DFT results

Formula & Space group & Case & Functional & Remark & Result & experiment \\
\hline
TiV2Nb2Cr2 & C2/m & - & MACE-MPA-0 (machine-learned potential) & - & bulk modulus 167 GPa & - \\
marcasite iron disulfide & - & (100) surface plane, 6.6 Å thick film & r²SCAN & - & computed band gap 0.00 eV & - \\
FePt8 & I4/mmm, tetragonal & (100) surface plane, 8.3 Å thick film & r²SCAN & - & net magnetic moment 0.69 μB per atom & - \\
AgCr2CuSe8Sn2 & Imm2, orthorhombic & - & PET-OMat-S (machine-learned potential) & - & transverse speed of sound in a polycrystal 2.058 km/s; elastic Debye temperature 239.7 K & - \\
titanium trialuminide & I4/mmm, tetragonal & gold-on-aluminum substitution (Au_{Al}) (site 5 of 5), doped with 8.33% gold & PBEsol & - & density of states within about 0.4 eV of the Fermi level 0.482 states/eV per atom & - \\
L21 AlNbRu2 & - & cadmium-on-aluminum substitution (Cd_{Al}), on 1 of 8 sublattice sites & mBEEF & - & density of states within about 0.4 eV of the Fermi level 0.226 states/eV per atom & - \\
Ga4NP3 & R3m, rhombohedral & silicon-on-phosphorus substitution (Si_{P}) (site 2 of 3), on 1 of 12 sublattice sites & LDA & doubtful: the moment doesn't fit the electron count, so bands are partly filled on this k-mesh & net spin moment of the cell 0.684 μB; largest spin moment on one atom 0.099 μB & - \\
As3Ga4P & Cm, monoclinic & carbon-on-arsenic substitution (C_{As}) (site 6 of 6), on 1 of 12 sublattice sites & HSE06 & - & computed widest gap near the Fermi level 1.350 eV; computed gap between filled and empty levels 0.000 eV & As3Ga4P (alloy, F-43m): band gap = 1.72 eV (film, photoluminescence) \\
NbCo2Cu & Fm-3m & - & PBEsol & - & bulk modulus 233 GPa & - \\
cobalt diselenide & Fd-3m, cubic & (001) surface plane, 11.9 Å thick film & r²SCAN & - & density of states within about 0.2 eV of the Fermi level 0.652 states/eV per atom & - \\
InS3Si & - & neutral indium vacancy defect (Vac_{In}) in a sheet, supercell size: 30 atoms & HSE06 & doubtful & work function 5.74 eV & - \\
Ge10SiC & Cm & neutral Ge vacancy (site 8 of 10), 36-atom cell, from the pure elements & r²SCAN & - & formation energy 1.92 eV & - \\